First-principles data

r2SCAN gives SnGaBa (No. 156) a unscreened plasma energy of free electrons of 3.27 eV, a least unscreened plasma energy over polarisations of 3.01 eV, a lowest plasmon of 10.69 eV, an interband onset of 0.38 eV, a sunlight absorbed by an opaque piece of 57 % and a daylight through a 10 nm film of 35 %. r2SCAN predicts that Mg2Rh4In2B (I4/mmm) has a unscreened plasma energy of free electrons of 5.20 eV, a least unscreened plasma energy over polarisations of 4.39 eV, a lowest plasmon of 14.48 eV, a plasmonic quality −ε1/ε2 at 633 nm of 0.14, a sunlight absorbed by an opaque piece of 44 % and a daylight through a 10 nm film of 33 %. r2SCAN gives AlAu5Mg (No. 123) a unscreened plasma energy of free electrons of 7.59 eV, a least unscreened plasma energy over polarisations of 7.47 eV, a plasmonic quality −ε1/ε2 at 633 nm of 1.9, a sunlight absorbed by an opaque piece of 19 %, a daylight through a 10 nm film of 32 % and a width of hyperbolic range of 0.00 eV. r2SCAN predicts that Mo2V (No. 63) has a unscreened plasma energy of free electrons of 6.57 eV, a least unscreened plasma energy over polarisations of 6.00 eV, a lowest plasmon of 11.12 eV, a plasmonic quality −ε1/ε2 at 633 nm of 0.04, a sunlight absorbed by an opaque piece of 34 % and a daylight through a 10 nm film of 14 %. r2SCAN gives GaRh4MgSc2 (No. 123) a unscreened plasma energy of free electrons of 4.42 eV, a lowest plasmon of 12.96 eV, a plasmonic quality −ε1/ε2 at 633 nm of 0.41, a sunlight absorbed by an opaque piece of 42 %, a daylight through a 10 nm film of 36 % and a width of hyperbolic range of 0.00 eV. r2SCAN gives Mg2Pd8P (P4/mmm) a unscreened plasma energy of free electrons of 4.50 eV, a least unscreened plasma energy over polarisations of 4.27 eV, a plasmonic quality −ε1/ε2 at 633 nm of 0.31, a sunlight absorbed by an opaque piece of 38 %, a daylight through a 10 nm film of 23 % and a width of hyperbolic range of 0.00 eV. r2SCAN predicts that Y2Cu4GaSi3 (P-4m2) has a unscreened plasma energy of free electrons of 5.00 eV, a least unscreened plasma energy over polarisations of 4.49 eV, a lowest plasmon of 15.57 eV, a sunlight absorbed by an opaque piece of 43 %, a daylight through a 10 nm film of 25 % and a width of hyperbolic range of 0.00 eV. When Pb (Fm-3m) is measured, the plasma energy is 7.36 eV (Drude fit by eye to infrared optical constants). r2SCAN gives Pb (No. 225) a unscreened plasma energy of free electrons of 9.43 eV, a lowest plasmon of 12.49 eV, an interband onset of 0.69 eV, a plasmonic quality −ε1/ε2 at 633 nm of 0.41, a sunlight absorbed by an opaque piece of 23 % and a daylight through a 10 nm film of 14 %.